With SevenNet-l3i5+D3(BJ) (machine-learned potential), we obtain for KYS2 (R-3m) (+1.5% biaxial strain in the (0001) plane) an average volume per atom of 26 Å³ per atom. When unstrained KYS2 (R-3m) is measured, the volume is 25.54 Å³/atom (293 K, diffraction).